Simulation summary

Crystal	Space group	Case	Theory	Result	experimental value
alpha-tin monoselenide	Pnma, No. 62	shear strain of +3.38% between the [010] and [001] directions	HSE06	calculated lowest direct band-gap energy E_dir 1.396 eV	unstrained SnSe (orthorhombic (GeS-type, Pnma)): smallest direct gap = 1.07 eV (single crystal, 20 K, photoreflectance)
CsBrF6 (cesium hexafluorobromate)	R-3m, No. 166	-	DD-r2SCANH	calculated lowest direct band-gap energy E_dir 7.852 eV	-
C4H6O2Se2	P-1, No. 2	-	PBEsol	calculated lowest direct band-gap energy E_dir 1.816 eV	-
HfZr2Se6	P-31c, No. 163	-	HSE06+D3(BJ)	calculated lowest direct band-gap energy E_dir 1.702 eV	-
Fr3KBr4	Cmmm	-	v2-sregTM	calculated lowest direct band-gap energy E_dir 3.901 eV	-
TaRuFeAl	F-43m, No. 216	-	HISS	calculated lowest direct band-gap energy E_dir 1.753 eV; hole effective mass (harmonic mean over directions) 0.429 m0; polycrystalline shear modulus in the Voigt-Reuss-Hill approximation 179.6 GPa; E_VRH 438.0 GPa; stiffness matrix element C11 477.3 GPa; stiffness matrix element C12 151.5 GPa	-
SiO2 (silica)	I41/amd, No. 141	-	r2SCAN-L	calculated lowest direct band-gap energy E_dir 7.278 eV	SiO2 (P42/mnm): optical gap = 8.75 eV (single crystal, 290 K, optical absorption threshold)
rhombohedral barium bismuthate	-	-	WC	calculated lowest direct band-gap energy E_dir 1.265 eV	-
zinc-blende BeSe	F-43m	-3% biaxial strain in the (111) plane	DD-PBE0	calculated lowest direct band-gap energy E_dir 5.250 eV	unstrained BeSe (zincblende, F-43m): smallest direct gap = 5.5 eV (direct gap at zone centre)
Al2SSe2	Immm, No. 71	-	HSE06	calculated lowest direct band-gap energy E_dir 1.821 eV	-
Sr5N2Se2	C2/m, No. 12	at a pressure of 8 GPa	N12-SX	calculated lowest direct band-gap energy E_dir 2.146 eV	-
SrAl2O4 (strontium aluminate)	P21/m, No. 11	-	r²SCAN	calculated lowest direct band-gap energy E_dir 5.336 eV	SrAl2O4 (P21): band gap = 6.5 eV
Cd2AlNS2	Cmc21, No. 36	at the lattice parameters of Zn2AlNS2	HSE06	calculated lowest direct band-gap energy E_dir 3.214 eV; hole effective mass (harmonic mean over directions) 0.568 m0	-
K5CuAs2	R-3m	-	HSE12s	calculated lowest direct band-gap energy E_dir 1.410 eV	-
Rb3NbO4	I-42m, No. 121	biaxially strained by +4.5% in the (100) plane	HSE06	calculated lowest direct band-gap energy E_dir 4.576 eV; E_strained − E_unstrained 10.53 meV atom⁻¹; average in-plane stress (σxx + σyy)/2 (tensile > 0) 1.540 GPa	-
Tl5Br4I	C2/m	+3% biaxial strain in the (001) plane	evGW0@PBEsol	calculated lowest direct band-gap energy E_dir 3.305 eV	-